r2SCAN meta-GGA predicts that a (0001)-oriented surface of Cu3Sn (P6_3/mmc) (6.3 Å film) (remark: doubtful: the k-mesh, or the interpolation on it, may be too coarse) has a workfunction of 4.7 eV.
Experimentally, MoSSe (P3m1) has an optical gap of 1.78 eV (film, 1 layer, 0 K, photoluminescence of the neutral exciton). DFT-LDA gives a sheet of MoSSe (Cm) (2 layers) a calculated band-gap energy of 1.1 eV.